DFT results

[MACE-MPA-0 (machine-learned potential)] Co2Ni2Cu3 [Imm2, No. 44], -1.5% uniaxial strain along [001]: volume = 11.3 Å³ per atom
[DFT-PBEsol] Ca3HfGeO7 [I4mm, No. 107]: volume = 12.6 Å³ per atom
[DFT-r2SCAN] RbCO [I4/mmm, No. 139]: volume = 18.5 Å³ per atom
[DFT-HSE06] LiZnSeH [R-3m, No. 166]: volume = 16.3 Å³ per atom
[MACE-MPA-0 (machine-learned potential)] LaO3 [Cmcm, No. 63]: volume = 13.7 Å³ per atom
[GFN1-xTB (tight binding)] ordered In0.25Al0.75P [Amm2, No. 38], -1% biaxial strain in the (100) plane: volume = 22.4 Å³ per atom
[DFT-PBEsol] ScTi5Fe4Cu2 [I4/mmm]: volume = 13.3 Å³ per atom
[rev-vdW-DF2] PtTiNb2S8 [P3m1, No. 156], at 3 GPa: volume = 17.9 Å³ per atom
[DFT-r2SCAN] Nb5Pb [Cmmm], +0.5% biaxial strain in the (010) plane: volume = 19.0 Å³ per atom
[r2SCAN+SOC] Ga7P2As4Sb [R3m]: volume = 22.8 Å³ per atom
[DFT-r2SCAN] Nb3Pt4 [I4/mmm]: volume = 16.6 Å³ per atom
[DFT-PBEsol] rock-salt yttrium monoselenide [Fm-3m, No. 225], -1.6% uniaxial strain along [001]: volume = 22.7 Å³ per atom [expt.: unstrained YSe (Fm-3m): volume 23.76 Å³/atom (diffraction)]